Task: estimate the vdW-DF3-opt2 result for tetragonal CuSc₂Ti [P4/mmm] (uniaxial strain ∥ [001]: -0.5%).
Answer: mean atomic volume 18.2 A^3/atom

Q: What does rVV10 give for triclinic C₁₀H₁₂As₂ [P-1]?
A: The mean atomic volume is 10.6 A^3/atom.

Task: estimate the DFT (PBEsol) result for monoclinic Cu₆Ge₂InY₆ [C2/m].
Answer: mean atomic volume 19.5 A^3/atom

Task: estimate the r2SCAN meta-GGA result for NaLiRu2O6 [C2].
Answer: mean atomic volume 11.1 A^3/atom

Q: What does DFT (PBEsol) give for Al2SnGeO7 [Cm]?
A: The mean atomic volume is 11.5 A^3/atom.

Q: What does optPBE-vdW give for rhombohedral AgCa₂Cl₆Li [R3] ((0001) in-plane biaxial strain of -1%)?
A: The mean atomic volume is 24.9 A^3/atom.

Task: estimate the SCAN+rVV10 result for trigonal Br₆MgSbTl [P-31c].
Answer: mean atomic volume 33.7 A^3/atom

Q: What does DFT (PBEsol) give for monoclinic NiSi₃Zr [P2/m]?
A: The mean atomic volume is 14.8 A^3/atom.

Task: estimate the PET-OMat-S (machine-learned potential) result for Fe2Si8As3P5 [P1] (P1 order with 47% unlike pairs).
Answer: mean atomic volume 16.8 A^3/atom

Task: estimate the CHGNet 0.3.0 (machine-learned potential) result for cubic CaFeGeO₆Sr [F-43m].
Answer: mean atomic volume 11.6 A^3/atom

Q: What does r2SCAN meta-GGA give for orthorhombic O₄ScTa [Pnc2]?
A: The mean atomic volume is 11.7 A^3/atom.

Task: estimate the r2SCAN+rVV10 result for monoclinic AsCrS₄ [C2/m] (initially C2/m, polymorph 2).
Answer: mean atomic volume 19.0 A^3/atom

Q: What does r2SCAN meta-GGA give for cubic CoTi₇ [Pm-3]?
A: The mean atomic volume is 15.9 A^3/atom.

Task: estimate the DFT (PBEsol) result for ZrHfCu [P4/nmm].
Answer: mean atomic volume 18.3 A^3/atom

Task: estimate the r2SCAN+rVV10 result for hexagonal PtTe₂ [P6₃mc].
Answer: mean atomic volume 26.5 A^3/atom
When PtTe2 (P-3m1) is measured, the volume is 24.43 Å³/atom (diffraction).

Task: estimate the PET-OMat-S (machine-learned potential) result for Cd2MgS3 [Cc].
Answer: mean atomic volume 25.1 A^3/atom